Simulation summary

1. CaLuCuS3 (Cmcm): MACE-MPA-0 (machine-learned potential) V/N 20.0 Å³/atom
2. Sc3HfAg4 (P4/mmm): r²SCAN V/N 19.8 Å³/atom
3. In2Al2Ga2Te5Se (Cm): r²SCAN+D3(BJ) V/N 31.7 Å³/atom
4. TiAl2 (I4_1/amd), +0.75% biaxial strain in the (001) plane: EAM (force field) V/N 16.7 Å³/atom [expt.: unstrained TiAl2 (Cmmm): volume = 16.09 Å³/atom (diffraction)]
5. CrPt4Ni3 (I4/mmm), -2.4% uniaxial strain along [001]: PET-OMat-S (machine-learned potential) V/N 13.4 Å³/atom
6. Pd3Te2 (Cmcm): PET-OMat-S (machine-learned potential) V/N 20.2 Å³/atom
7. Ga2TeSe (Ima2), -1.5% biaxial strain in the (001) plane: r²SCAN V/N 26.3 Å³/atom
8. Lu2S2Te (Immm): PBEsol V/N 27.2 Å³/atom
9. CrV3P4 (Pm), -2% biaxial strain in the (001) plane: HSEsol V/N 12.0 Å³/atom
10. Pb4Sn3S6Se (Cm), at 1 GPa: r²SCAN V/N 25.9 Å³/atom
11. CuAgZnBr4 (P1): PET-OMAD-S (machine-learned potential) V/N 26.9 Å³/atom
12. IrNi5 (P-62m): PBEsol V/N 11.1 Å³/atom